Simulation summary

| crystal | space group | system | method | remark | theoretical band gap E_g [eV] | experiment |
|---|---|---|---|---|---|---|
| tetragonal Os2PrSi2 | I4/mmm, no. 139 | - | DFT-r2SCAN | 4f levels left out | 0.00 | - |
| cubic Ag3K3As2 | I-43m, no. 217 | - | DFT-r2SCAN | - | 0.49 | - |
| trigonal TlSbAs2O6 | P-3m1, no. 164 | - | DFT-HSE06 | - | 3.17 | - |
| triclinic Li8Sb2O10 | P-1, no. 2 | - | DFT-HSE06 | - | 4.96 | - |
| LaPdBi | F-43m | - | HSE06 with spin-orbit coupling | - | 0.23 | band gap = 0.05 eV (polycrystal, thermal activation of resistivity above room temperature) |
| monoclinic ThTe2I2 | C2/m, no. 12 | - | DFT-HSE06 | - | 1.53 | - |
| BiSbTe3 | R3m | - | DFT-HSE06 | - | 0.64 | - |
| SrGe(BO3)2 | R-3c | no spin | DFT-r2SCAN | - | 5.29 | - |
| tetragonal ZrIn2Br6 | P4/mnc, no. 128 | - | DFT-HSE06 | - | 3.05 | - |
| orthorhombic manganese(III) oxide (Mn2O3) | Pmmn, no. 59 | - | r²SCAN+U | - | 0.64 | Mn2O3 (ζ, perovskite, P-1): band gap = 0.45 eV (direct) |
| BaPd3Si2 | Imma | - | DFT-r2SCAN | - | 0.00 | - |
| hexagonal Pt3LiB | P-62m, no. 189 | - | DFT-r2SCAN | - | 0.00 | - |
| tetragonal InHg2AgSe4 | I-42m, no. 121 | - | DFT-HSE06 | - | 0.36 | - |
| TaReCo2B2 | Pmn21 | no spin | DFT-r2SCAN | - | 0.00 | - |
| PbSnSe2 | Pmn21 | - | r²SCANh | - | 1.55 | - |
| rhombohedral WHgPbSrO6 | R3, no. 146 | - | DD-r²SCANH with spin-orbit coupling | - | 3.36 | - |
| rhombohedral yttrium oxyfluoride | - | - | DFT-HSE06 | - | 6.65 | band gap = 7.2 eV (powder) |
| tetragonal AgRbCl2 | P4/nmm, no. 129 | - | DFT-HSE06 | - | 3.62 | - |
| BaLu2Te4 | Cmcm | - | DFT-HSE06 | - | 1.07 | - |
| tetragonal Ni2ScSi3 | I4/mmm, no. 139 | - | DFT-r2SCAN | - | 0.00 | - |
| Sr2Sc2B2O5(BO3)2 | P-1 | - | DFT-HSE06 | - | 6.47 | - |
| MgO2 | Imm2 | no spin | r²SCAN+rVV10 | - | 2.56 | MgO2 (Pa-3): optical gap = 4.41 eV (nanostructure, UV-Vis absorption) |
| beta-boron oxide | Cmc2_1, no. 36 | - | DFT-HSE06 | - | 10.64 | B2O3 (amorphous): optical gap = 7.2 eV (UV absorption edge) |
| tetragonal MnK2P2O7 | P-42_1m, no. 113 | - | r²SCAN+U | - | 4.13 | - |
| cubic AuBiCs2F6 | Fm-3m, no. 225 | - | DFT-HSE06 | - | 2.73 | - |
| monoclinic Lu2SrO2F4 | P2_1/c, no. 14 | - | DFT-HSE06 | - | 6.45 | - |
| tetragonal Al2Fe4MnSi | P4/mmm, no. 123 | - | DFT-PBEsol | - | 0.00 | - |
| rhombohedral NiCaF6 | R-3, no. 148 | - | DFT-r2SCAN | - | 2.38 | - |
| α-gallium germanium telluride | - | - | DD-RSH-CAM with spin-orbit coupling | - | 1.07 | - |
| Li2ZnO2 | Cc | - | DFT-HSE06 | - | 4.35 | - |
| LiAuI4 | P21/m | - | DFT-HSE06 | - | 0.86 | - |
| tetragonal VLaNaO4 | P4/nmm, no. 129 | - | r²SCAN+U | - | 1.32 | - |